| compound | symmetry | case | method | remark | result | lab value |
|---|---|---|---|---|---|---|
| KLaHf₂O₆ | P4/mmm, no. 123 | at 3 gigapascals | PBEsol+D3(BJ)-ATM | - | volume 13 Å^3/atom | - |
| ordered Cd₀.₅Zn₀.₅Se₀.₇₅Te₀.₂₅ | Pmm2, no. 25 | strained +1.2% in shear between [001] and [010] | PET-MAD-S 1.6 (machine-learned potential) | - | softest optical mode frequency at q = 0 (negative if unstable) 41.39 cm-1 | - |
| InBiPBr | - | 2D sheet, +2% in-plane biaxial strain | PBE | without LO-TO splitting | highest optical phonon frequency at Γ 244 cm-1 | - |
| Y2V2O3S3 | P-4m2 | - | PBEsol | - | volume 16 Å^3/atom | - |
| SiC | P3m1, no. 156 | - | HSE06@PBE | - | computed bandgap 2.7 eV | SiC (6H, P63mc): band gap 2.86 eV (300 K) |
| Au₂In₂SnSb | Pmm2, no. 25 | - | PBEsol | - | E_f -0.1 eV atom⁻¹ | - |
| ordered In₀.₅Al₀.₂₅Ga₀.₂₅N | P3m1, no. 156 | +1.6% axial strain along [112̄0] at fixed cross-section | PBE0@PBE | - | computed bandgap 2.3 eV | - |
| rock-salt ScSb | Fm3̄m, no. 225 | - | PBEsol | - | volume 24 Å^3/atom | volume 25.14 Å³/atom (diffraction) |
| ordered Zn₀.₅Hg₀.₅Se₀.₅Te₀.₅ | Pmm2, no. 25 | - | LDA | - | B0 56 GPa | - |
| CrGeTe₃ | - | 2D sheet, -2.4% in-plane biaxial strain | LDA | doubtful: the k-mesh, or the interpolation on it, may be too coarse | largest local spin magnetic moment μ_spin 3.148 Bohr magnetons | - |
| InGaAlP₃ | Imm2, no. 44 | - | SCAN | - | volume 22 Å^3/atom | - |
| Cs2PbO3 | Cmc21 | -1% uniaxial strain along [001] | PET-MAD-S 1.6 (machine-learned potential) | - | E_strain 0.599 meV atom⁻¹; σ (uniaxial, tension positive) -0.840 GPa | - |